Computed values

| formula | symmetry | system | theory | remark | result | experiment |
|---|---|---|---|---|---|---|
| wurtzite InAs | - | - | r²SCAN | without LO-TO splitting | highest Γ-point phonon frequency 212 cm⁻¹ | InAs (P63mc): highest zone-centre phonon = 217.2 cm⁻¹ (nanostructure, 78 K, Raman scattering) |
| monoclinic WPtS<sub>2</sub>Se<sub>2</sub> | C2/m | under an applied pressure of 3 GPa | r2SCAN+rVV10 | - | a 12.03 angstrom; lattice parameter b 3.445 angstrom; c-axis length 6.306 angstrom; density ρ 8.623 g cm⁻³; mean nearest-neighbour distance 2.429 angstrom; minimum first-shell distance around Pt 2.403 angstrom | - |
| BAs | - | sheet | r2SCAN+D3(BJ) | - | conduction band minimum below the vacuum level 4.10 eV | - |
| rhombohedral InGaO<sub>3</sub> | R32 | -0.5% (11-20) biaxial strain | PET-OMAD-S (machine-learned potential) | - | elastic strain energy 0.453 meV per atom; average in-plane stress (tensile positive) -1.335 GPa | - |
| monoclinic Ga<sub>4</sub>PAs<sub>2</sub>Sb | Pm | -0.5% (100) biaxial strain | PBEsol | - | elastic strain energy 0.650 meV per atom; average in-plane stress (tensile positive) -0.769 GPa | - |
| zinc-blende BeS | F-43m | -1.5% uniaxial strain parallel to [001] | WC | - | calculated band gap E<sub>g</sub> 2.79 eV | unstrained BeS (F-43m): band gap = 5.5 eV |
| trigonal InGaAlP<sub>3</sub> | P3m1 | +0.75% (11-20) biaxial strain | PBEsol | doubtful | electron band mass 0.20 m_e | - |
| In2Ga3As5 | I-4m2 | +2.25% uniaxial strain along [110] | LDA | - | elastic strain energy 2.554 meV per atom; uniaxial stress σ (positive in tension) 1.546 GPa | - |
| trigonal PbCdS<sub>2</sub> | P3m1 | under an applied pressure of 1 GPa | GLLB-SC | doubtful | hole eff. mass (directional harmonic avg.) 0.834 m_e | - |
| RbKMnF4 | I4mm | - | r²SCAN | doubtful: it includes the strain energy of another functional's geometry | E<sub>form</sub> -3.00 eV/atom | - |
| monoclinic Sc<sub>3</sub>Al<sub>5</sub>N<sub>8</sub> | Cm | - | PBE | - | hole eff. mass (directional harmonic avg.) 2.646 m_e | - |
| MgZn2O3 | Cm | Cm order with 44% unlike pairs | HSE06@PBE | - | calculated direct band gap 3.436 eV | MgZn2O3 (alloy, P63mc): band gap = 3.99 eV (film, optical transmission) |
| rhombohedral Bi2Se3 | R-3m | - | PBE+D3 | without LO-TO splitting | highest Γ-point phonon frequency 178 cm⁻¹ | highest zone-centre phonon = 174.5 cm⁻¹ (single crystal, Raman scattering) |
| rhombohedral Ta<sub>4</sub>OsFe<sub>2</sub>Ir | R-3m | -3.6% uniaxial strain parallel to [0001] | PBEsol | - | average strain perpendicular to the loading direction 1.297 % | - |
| tetragonal K<sub>3</sub>Re<sub>2</sub>OBr<sub>10</sub> | I4/mmm | -3% uniaxial strain parallel to [001] | PBE | - | calculated band gap E<sub>g</sub> 0.00 eV | - |
| monoclinic SiGe | Pm | -3% uniaxial strain parallel to [001] | HSEsol | doubtful: the step to a band edge, which was taken from another method's bands, may not hold here | calculated band gap E<sub>g</sub> 0.62 eV | Si0.5Ge0.5 (alloy, amorphous): optical gap = 1.43 eV (film, hydrogenated a-Si,Ge:H, about 50 at.% Ge, magnetron sputtered, Tauc plot) |